Calculated properties

rhombohedral Cu3 Li1 O2 in R-3m, #166, neutral Li vacancy defect, 24-atom host supercell, chemical potentials taken from the elemental phases
functional: MACE-MPA-0+D3(BJ) (machine-learned potential)
formation energy: 2.52 eV

orthorhombic Ba1 Ge2 Zr1(100) slab in Pmn2_1, #31, film 5.8 angstroms in thickness
functional: DFT-PBE
calculated VBM–CBM gap: 0.00 eV

rutile SnO2 in P42/mnm, N substituting for O, under +3% of biaxial strain in the (001) plane, 12.5% N
functional: DFT (LDA)
total spin magnetic moment of the cell: 1 Bohr magnetons
largest atomic spin magnetic moment: 0.676 Bohr magnetons

Na2MgSn in P63/mmc, neutral Mg vacancy, under +1.5% of biaxial strain in the (0001) plane, 32-atom cell, from the pure elements
functional: MACE-MPA-0 (machine-learned potential)
formation energy: 0.79 eV

triclinic Ag3 Ge2 Na1 S6 in P1, #1
functional: rSCAN
remark: doubtful: it includes the strain energy of another functional's geometry
ΔEf: -0.47 eV atom⁻¹

orthorhombic ordered Hf0.5Ti0.5Si2 in Amm2, #38
functional: PET-OMAD-S (machine-learned potential)
ΔEf: -0.66 eV atom⁻¹

Pb3Sn2Se2S3 in C2/m
functional: DFT-r2SCAN
remark: doubtful: the gap is so narrow that the bands may be inverted
electron effective mass: 0.11 m_0

rhombohedral Sb2 Se1 Te2 in R-3m, #166, two-dimensional crystal, 3 monolayers
functional: DFT-HSE06
calculated Eg (direct): 0.612 eV
observed: bulk Sb2 Se1 Te2 (alloy, R-3m): band gap = 0.38 eV (4.2 K, infrared transmission)

orthorhombic Mo1 O9 W2 in Cmmm, #65
functional: WC
remark: doubtful: it includes the strain energy of another functional's geometry
ΔEf: -2.07 eV atom⁻¹

monoclinic Ga3 N8 Nb3 in Pm, #6, substitutional Ge impurity at the Ga site (site 2 of 3), site fraction 1/6
functional: PW91
remark: doubtful: it includes the strain energy of another functional's geometry
ΔE_sub: 1.16 eV

Fe1 Ni3, (111)-oriented slab, about 10 Å thick, with cobalt in place of the outermost nickel
functional: DFT-PBE
remark: doubtful
spin polarization near EF: -65.24 %

monoclinic Fe1 Ni4(100) slab in C2/m, #12, film 10.8 angstroms in thickness
functional: DFT-PBE
workfunction: 4.79 eV
observed: Fe1 Ni4 (Fm-3m): work function = 5 eV

HfSnSi2O8 in I-4m2, neutral Si-on-Sn antisite, 48-atom cell, from the pure elements
functional: revPBE
remark: doubtful: it includes the strain energy of another functional's geometry
formation energy: -0.68 eV

tetragonal Co2 Ni1 Si6(100) slab in I4/mmm, #139, film 3.8 angstroms in thickness
functional: DFT-PBE
DOS within ~0.2 eV of EF: 0.470 states/eV per atom

MgZnO2 in Pmc21, (010) surface, 16.8 Å film
functional: HSE06@PBE
calculated Eg (direct): 3.451 eV
observed: MgZnO2 (alloy, P63mc): band gap = 4.5 eV (film)

orthorhombic As1 Ga1 In1 P1 in I2_12_12_1, #24, neutral P on the Ga site, 32-atom host supercell, chemical potentials taken from the elemental phases
functional: RPBE
remark: doubtful: it includes the strain energy of another functional's geometry
formation energy: 2.27 eV

monoclinic Br4 Cd1 Sn1 in C2/m, #12
functional: rev-vdW-DF2
average bond length from Br to its 3 closest atoms: 2.910 angstrom

Ti3NiSi4 in Pm, neutral Si vacancy (next to 2 Ni, 2 Si and 5 Ti), 32-atom cell
functional: DFT (LDA)
remark: doubtful: the average over energy may be far from the value at the Fermi level itself, and can even change the other way
DOS within ~0.4 eV of EF: 0.577 states/eV per atom

monoclinic As4 Li7 V1 in C2/c, #15, substitutional Si impurity at the As site (site 2 of 2), site fraction 1/8
functional: DFT-PBEsol
cell parameter a: 13.30 angstrom
cell length b: 6.010 angstrom
c: 11.97 angstrom
avg. dopant–NN distance (8 neighbors): 2.631 angstrom
per-atom volume change ΔV/V0: 0.580 %

tetragonal Bi1 Se1 Th1 in P4/nmm, #129, substitutional Y impurity at the Th site, site fraction 1/8
functional: DFT-r2SCAN
cell parameter a: 4.367 angstrom
c: 8.862 angstrom
avg. dopant–NN distance (9 neighbors): 3.234 angstrom
per-atom volume change ΔV/V0: -0.554 %

triclinic Ge2 Sb4 Se1 Te7 in P1, #1
functional: rVV10
calculated maximum gap around the Fermi energy: 0.303 eV
calculated energy gap between occupied and unoccupied states: 0.303 eV

monoclinic zinc metavanadate in C2, #5, neutral O vacancy defect (site 2 of 3), simulation box of 36 atoms
functional: HSEsol
remark: doubtful
calculated maximum gap around the Fermi energy: 1.402 eV
observed: undoped ZnV2O6 (C2/m): band gap = 2.09 eV (powder, diffuse reflectance)

trigonal S1 Se1 W1 in P3m1, #156, substitutional Bi impurity at the Se site (site 1 of 4), site fraction 1/12
functional: r2SCAN+rVV10+SOC
remark: doubtful: it includes the strain energy of another functional's geometry
ΔE_sub: 2.57 eV

orthorhombic Al2 As1 B1 P2(100) slab in Imm2, #44, film 7.3 angstroms in thickness
functional: PBE0@PBE
calculated Eg (direct): 2.423 eV